Calculated properties

According to HSE06 hybrid DFT, orthorhombic Rb₂PdOSe in Imm2 has a calculated electronic band gap of 2.23 eV.

According to r2SCAN+rVV10, ZrPt2S2Se4 in P3m1 has a calculated electronic band gap of 0.23 eV.

According to GW (G₀W₀@HSE06), rhombohedral CsB₂NbO₆ in R3̄m has a calculated electronic band gap of 4.66 eV.

At the EV93 level, rhombohedral Li₂CdSnBr₆ in R3 ((101̄0) plane strained biaxially by -1.5%) shows a calculated electronic band gap of 2.78 eV.

According to GGA-PBEsol, tetragonal MgGeN₂ in I4̄2d (pressurized to 6 GPa) has a calculated electronic band gap of 2.82 eV. In the lab, MgGeN2 (Pna21) shows a band gap of 4.28 eV (film, optical transmittance).

At the HSE12s level, rhombohedral MoB₃ in R3̄m ((0001) plane strained biaxially by +1.6%) shows a calculated electronic band gap of 0.00 eV.

At the mBEEF level, orthorhombic SrMgHfPt₂ in F222 shows a calculated electronic band gap of 0.00 eV.

At the optB88-vdW level, monoclinic NaLi₃Be₂TeS₃ in Cm shows a calculated electronic band gap of 3.22 eV.

According to HSE12s, Sn2GeSi in P-6m2 has a calculated electronic band gap of 0.43 eV.

According to HSE12s, B20 CoSi in P2₁3 (-2.4% uniaxial strain parallel to [110]) has a calculated electronic band gap of 0.00 eV.

At the HSE06 hybrid DFT level, orthorhombic SrGa₂S₂Se₂ in Cccm shows a calculated electronic band gap of 3.29 eV.

At the GW (G₀W₀@HSE06) level, Sc6GaN7 in R-3 shows a calculated electronic band gap of 1.55 eV.

At the DD-RSH-CAM level, MgBi2HfO6 in R3 (+3% shear strain between [11-20] and [0001]) (remark: doubtful: the k-points may have missed a band edge, or a crossing of bands) shows a calculated electronic band gap of 5.20 eV.

At the HSE12s level, hexagonal Cr₃N in P6₃22 ((0001) plane strained biaxially by -1.5%) shows a calculated electronic band gap of 0.00 eV.

According to DFT-LDA, monoclinic La₂Y₂PSbBi₂ in P2/m ((100) plane strained biaxially by -2.4%) has a calculated electronic band gap of 0.00 eV.

According to HSE06 hybrid DFT, tetragonal BaNbCuAs₂ in I4̄m2 has a calculated electronic band gap of 0.00 eV.

At the HSE06 hybrid DFT level, cubic Ba₂CrSbO₆ in Fm3̄m ((111) plane strained biaxially by +1.5%) shows a calculated electronic band gap of 2.63 eV.

According to r2SCAN+rVV10, tetragonal SrLaNb₂O₆ in I4̄2m has a calculated electronic band gap of 0.00 eV.

At the SCAN level, cubic Sc₃PtO in Pm3̄m shows a calculated electronic band gap of 0.00 eV.

According to HSE06 hybrid DFT, cubic NbRuAs in F4̄3m has a calculated electronic band gap of 1.06 eV.

According to r2SCAN meta-GGA, trigonal Ta₂HfSi₂C₅ in P3m1 has a calculated electronic band gap of 0.00 eV.

According to DFT-LDA, TaRu3Ge2 in P4/mmm (+1.6% uniaxial strain along [001]) has a calculated electronic band gap of 0.00 eV.

At the HSE06 hybrid DFT level, monoclinic K₂ScSbTe₃S in Pm shows a calculated electronic band gap of 1.91 eV.

According to HSE06 hybrid DFT, trigonal Hf₂Nb₄CN₅ in P3m1 has a calculated electronic band gap of 0.00 eV.